Simulation summary

compound	space group	system	method	remark	result	observed
AlHf<sub>2</sub>N<sub>5</sub>TiW	Imm2	uniaxial strain ∥ [010]: -2%	r²SCAN	-	cell length a 3.038 angstrom; unit-cell parameter b 4.274 angstrom; lattice parameter c 15.62 angstrom; crystal density 11.22 g/cm3; mean nearest-neighbour distance 2.109 angstrom; shortest Hf–neighbor distance in the first coordination shell 2.138 angstrom	-
Ba4Bi2S	I4/mmm	at 1.5 GPa	SG4	-	cell volume per atom 41 Å^3/atom	-
Mo<sub>2</sub>U	Cmcm	-	r²SCAN	-	formation enthalpy 0.3 eV/atom	-
MgH2	Fm-3m	-	PET-OMAD-S (machine-learned potential)	-	bulk modulus 60 GPa	MgH2 (PbO2 type): bulk modulus 44 GPa
Co<sub>4</sub>Ga<sub>3</sub>V	Cmcm	-	PET-OMat-S (machine-learned potential)	-	S-wave velocity of the polycrystalline material 2.754 km s⁻¹; Debye temperature (elastic) 401.6 K	-
Hg<sub>2</sub>PbSe<sub>4</sub>Zn	R3m	-	mBEEF	-	electron effective mass m* 0.10 mₑ	-
H<sub>2</sub>KO<sub>3</sub>PS	Cm	under biaxial strain of +1% in the (001) plane	vdW-DF	doubtful	hole effective mass (harmonic mean over directions) 8.146 mₑ	-
MnFeAu4Pd3	P-1	P-1 order with 100% unlike pairs	GGA-PBEsol	-	formation enthalpy -0.1 eV/atom	-
Au<sub>3</sub>CoNi<sub>12</sub>	P4/mmm	with the lattice vectors of CoNi<sub>12</sub>Cu<sub>3</sub>	GGA-PBEsol	-	bulk modulus 346 GPa	-
YPd2Pb2	I4/mmm	-	r²SCAN-L	-	computed band gap E<sub>g</sub> 0.0 eV	-
Au<sub>4</sub>CaP<sub>2</sub>	R-3m	-	r²SCAN	-	reflectivity R(λ = 589 nm) 49.52 %; index of refraction at 589 nm 3.311; k at 589 nm 2.766; index of refraction at 193 nm 1.609; k at 193 nm 1.803	-
AgAuGa2Te8	P-1	-	PET-MAD-S 1.6 (machine-learned potential)	-	cell volume per atom 28 Å^3/atom	-
LaPRh	P6<sub>3</sub>/mmc	-	HSE	-	computed band gap E<sub>g</sub> 0.0 eV	LaPRh (I41md): band gap 0 eV (a metal, no gap)
BeMgTe<sub>4</sub>Zn<sub>2</sub>	P3m1	-	PET-MAD-S 1.6 (machine-learned potential)	without LO-TO splitting	ω<sub>max</sub>(Γ) 457 cm^-1	-
ordered In<sub>0.5</sub>Ga<sub>0.5</sub>As	P3m1	with the lattice vectors of InGaSb<sub>2</sub>	PET-OMat-S (machine-learned potential)	without LO-TO splitting	ω<sub>max</sub>(Γ) 168 cm^-1	-
BaPb2Te2Se	Immm	-	PET-OMat-S (machine-learned potential)	-	formation enthalpy -0.9 eV/atom	-
SrPtBr6	R-3	-	GGA-PBEsol	-	lowest zone-centre optic mode frequency (negative when imaginary) 51.40 cm^-1; mean electronic dielectric constant ε<sub>∞</sub> 5.515; n<sub>∞</sub> (orientational average) 2.348	-
F<sub>6</sub>LiTiTl	P312	under biaxial strain of +1.5% in the (0001) plane	HSE	-	cell length a 5.354 angstrom; lattice parameter c 6.028 angstrom; crystal density 4.141 g/cm3; mean nearest-neighbour distance 2.006 angstrom; shortest Tl–neighbor distance in the first coordination shell 2.845 angstrom; longest Tl bond length in the first coordination shell 2.845 angstrom	-
ordered Mg<sub>0.4</sub>Cd<sub>0.6</sub>S<sub>0.6</sub>Se<sub>0.4</sub>	Imm2	uniaxial strain ∥ [001]: +0.5%	MACE-MPA-0 (machine-learned potential)	-	strain energy 0.049 meV per atom; uniaxial stress (tension positive) 0.117 GPa	-
C28H18N2O2	P21/c	at 3 GPa	rVV10	without LO-TO splitting	ω<sub>max</sub>(Γ) 3396 cm^-1	C28H18N2O2 (P21/c) at ambient pressure: highest zone-centre phonon 3376 cm⁻¹ (powder, infrared absorption in KBr)
CdCl<sub>6</sub>K<sub>2</sub>Sn	R3	with the lattice vectors of K<sub>2</sub>CdSnBr<sub>6</sub>	r²SCAN+D3(BJ)	-	hole effective mass (harmonic mean over directions) 1.268 mₑ	-
C<sub>9</sub>H<sub>8</sub>BrNO	P-1	under an applied pressure of 4 GPa	r²SCAN+D3(BJ)	without LO-TO splitting	ω<sub>max</sub>(Γ) 3249 cm^-1	-
Al<sub>3</sub>AsIn<sub>3</sub>N<sub>3</sub>P<sub>2</sub>	P1	with the lattice vectors of Al<sub>3</sub>Ga<sub>3</sub>N<sub>3</sub>P<sub>2</sub>As	r²SCAN	doubtful: the result may have an error that comes from the set-up or the analysis	average distance from the In site to the atoms in its nearest-neighbour shell 2.202 angstrom	-
Br<sub>2</sub>PdS<sub>6</sub>	P-1	uniaxial strain ∥ [001]: -1%	DFT-LDA	-	hole effective mass (harmonic mean over directions) 1.303 mₑ	-
C2H6Se6	P21/c	-	r²SCAN+D3(BJ)	-	cell volume per atom 19 Å^3/atom	-
fcc Ir	Fm-3m	-	SCAN	-	cell volume per atom 14 Å^3/atom	volume 14.15 Å³/atom (diffraction)
GeN<sub>2</sub>V<sub>3</sub>	P6<sub>3</sub>/mmc	-	SOGGA11	-	DOS within ~0.4 eV of E<sub>F</sub> 0.927 states/eV per atom	-
AlTi<sub>2</sub>	Cmcm	-	HSE	-	cell volume per atom 16 Å^3/atom	-
BaCrS<sub>2</sub>	P4/nmm	↑↓↑↓ spin order	DFT-LDA	-	magnetization M 0.0 Bohr magnetons per atom	-
ordered Mg<sub>4</sub>PdAg<sub>2</sub>Sn<sub>0.5</sub>Si<sub>0.5</sub>	C2/m	-	r²SCAN	-	cell volume per atom 18 Å^3/atom	-
HfNi<sub>7</sub>	P-6m2	applied [1-100]–[0001] shear of +1.2%	r²SCAN	-	DOS within ~0.2 eV of E<sub>F</sub> 1.319 states/eV per atom; spin polarisation in the vicinity of the Fermi level -72.00 %; maximum site-projected spin moment 0.661 Bohr magnetons	-
ordered Mg<sub>0.2</sub>Cd<sub>0.8</sub>S<sub>0.6</sub>Te<sub>0.1</sub>Se<sub>0.3</sub>	Pm	-	r²SCAN	-	cell volume per atom 27 Å^3/atom	-